{"compound": "orthorhombic Nb5Si2P", "space_group": "Fmmm", "method": "r²SCAN+D3(BJ)", "N(E) within ~0.4 eV of EF [states/eV per atom]": 0.479}
{"compound": "monoclinic ordered HfTa0.5Nb0.5CrN3", "space_group": "C2", "method": "HISS", "remark": "doubtful", "energy of mixing ΔE_mix (reference states: HfNbCrN3 and HfTaCrN3, both in space group C2/m) [meV atom⁻¹]": -10.22}
{"compound": "Pd7In3", "space_group": "C2/m", "system": "(010) surface, 8.2 Å film", "method": "MGGAC", "work function Φ [eV]": 4.55}
{"compound": "monoclinic Y6Zn3Si2Ge", "space_group": "C2/m", "method": "DFT-r2SCAN", "average distance d_avg from Si to the 8 nearest atoms [Å]": 3.060, "average distance d_avg from Ge to the 8 nearest atoms [Å]": 3.071}
{"compound": "tetragonal SrMg2Ag4", "space_group": "I4/mmm", "system": "(100) surface plane, 3.6 Å thick layer", "method": "DFT-PBEsol", "remark": "doubtful", "N(E) within ~0.2 eV of EF [states/eV per atom]": 0.516}
{"compound": "Pb2Cd2SnSe5", "space_group": "R-3m", "system": "(010) surface, 8.4 Å film", "method": "DFT-PBEsol", "conduction band minimum below the vacuum level [eV]": 3.86}
{"compound": "cubic double perovskite strontium chromium rhenium oxide", "method": "LDA+U", "remark": "doubtful", "net spin moment [Bohr magnetons per atom]": 0.10, "measured": "Sr2CrReO6 (Fm-3m): saturation moment per atom 0.129 μB (film, magnetometry)"}
{"compound": "cubic gadolinium sesquioxide (Gd2O3)", "space_group": "Ia-3", "method": "DFT-HSE06", "calculated largest gap near EF [eV]": 5.070, "calculated E_gap (HOMO-LUMO) [eV]": 5.070, "highest spin moment of any atom [μB]": 6.931, "measured": "band gap 5.3 eV (approximate)"}
{"compound": "orthorhombic Sc3Te4", "space_group": "Cmmm", "system": "neutral V_Te defect (4-fold site), 28-atom host supercell", "method": "mBEEF", "N(E) within ~0.4 eV of EF [states/eV per atom]": 0.533}
{"compound": "cubic YAl", "space_group": "Pm-3m", "system": "Sr_Y defect, sublattice concentration 1/16", "method": "DFT-HSE06", "remark": "doubtful: it includes the strain energy of another functional's geometry", "substitution energy [eV]": 1.18}
{"compound": "monoclinic ordered AlP0.8Sb0.2", "space_group": "Cm", "system": "neutral V_P defect (site 3 of 4), 50-atom host supercell, chemical potentials taken from the elemental phases", "method": "r²SCAN+D3(BJ)-ATM", "E_form [eV]": 4.54}
{"compound": "tetragonal ordered Mg0.6Hg0.4Se", "space_group": "I-4m2", "method": "DFT-PBEsol", "remark": "without LO-TO splitting", "highest-frequency Γ mode without LO–TO splitting [cm⁻¹]": 309}